DFT results

PBEsol0 predicts that wurtzite AlN in P63mc has a computed lowest direct band-gap energy E$_{dir}$ of 6.072 eV. Experiment gives it a band gap of 6.23 eV (wurtzite, direct).
DFT (PBE) predicts that ScAlN$_2$ in R-3m, no. 166 has a lattice parameter a of 3.047 angstrom, a cell length c of 29.78 angstrom, a crystallographic density D$_x$ of 4.158 g/cc and an average nearest-neighbor distance of 2.137 angstrom.
PET-MAD-S 1.6+D3(BJ) (machine-learned potential) gives 2H β-gallium(II) selenide (+2.4% biaxial strain in the (0001) plane) (remark: without LO-TO splitting) a top zone-centre optical mode of 295 1/cm. Experimentally, unstrained GaSe (hexagonal layered (beta), P63/mmc) has a highest zone-centre phonon of 306.4 cm⁻¹ (single crystal, Raman scattering).
DFT (PBE) predicts that RbKCa$_2$F$_6$ in Fm-3m, no. 225 (+1% uniaxial strain along [001]) has an average volume per atom of 18.3 Å³ per atom.
r2SCAN+SOC gives SnGePb$_3$ in Cm, no. 8 a near-Fermi-level density of states (DOS, window half-width ≈ 0.2 eV) of 0.170 states/eV per atom.
DFT (PBE) gives Pb2MgMoO6 in I4/m (-3% biaxial strain in the (001) plane, other dimensions held) an average electron effective mass of 1.02 m_e.
DFT-LDA gives Cu$_2$FeSnS$_4$ (copper iron tin sulfide) in Fmm2, no. 42 (+1.5% uniaxial strain along [100]) a largest local spin magnetic moment μ$_{spin}$ of 2.826 Bohr magnetons.
DFT (PBEsol) gives Ca2NCl in R-3m (-1% uniaxial strain along [0001]) a static dielectric constant ε$_0$ of 13.4.
DFT (PBEsol) gives a two-dimensional crystal of Pt3TeSSe4 (uniaxial strain of -0.8% parallel to the shortest primitive vector) (remark: doubtful) an electron affinity (EA) of 4.60 eV.
r2SCAN meta-GGA gives Co2PtSi6 in Immm a near-Fermi-level density of states (DOS, window half-width ≈ 0.2 eV) of 0.271 states/eV per atom.
GFN1-xTB (tight binding) predicts that Al$_3$PAs$_2$ in P3m1, no. 156 (+0.5% biaxial strain in the (0001) plane) has an average volume per atom of 21.7 Å³ per atom.
PET-MAD-S 1.6 (machine-learned potential) predicts that Ga5AlN6 in Cm (+1.5% biaxial strain in the (100) plane) has a strain energy of 6.081 meV per atom and an average in-plane stress (σ$_{xx}$ + σ$_{yy}$)/2 (tensile > 0) of 5.719 GPa.
GW (G₀W₀@PBEsol) predicts that wurtzite zinc sulphide has a computed lowest direct band-gap energy E$_{dir}$ of 3.397 eV. Measurements on it find a band gap of 3.91 eV (2H, 2 K, gap at Gamma).
WC predicts that paraelectric lithium tantalate (remark: doubtful: it includes the strain energy of another functional's geometry) has a heat of formation of -2.83 eV atom⁻¹. In experiments on LiTaO3 (hexagonal, R3c), the formation enthalpy is -1419.2 kJ/mol (298 K).
HSE06@PBE predicts that WMoO$_6$ in Pmc2$_1$, no. 26 has a computed band gap of 2.95 eV.
r2SCAN meta-GGA predicts that Na$_2$BiNbO$_6$ in R3, no. 146 has a hole effective mass (harmonic mean over directions) of 3.554 m_e.